We ran WC on wurtzite gallium nitride and found that its theoretical largest energy gap near the Fermi level is 1.993 eV and its theoretical electronic gap between occupied and empty levels is 1.993 eV. In experiments on GaN (P63mc), the band gap is 3.5 eV (wurtzite).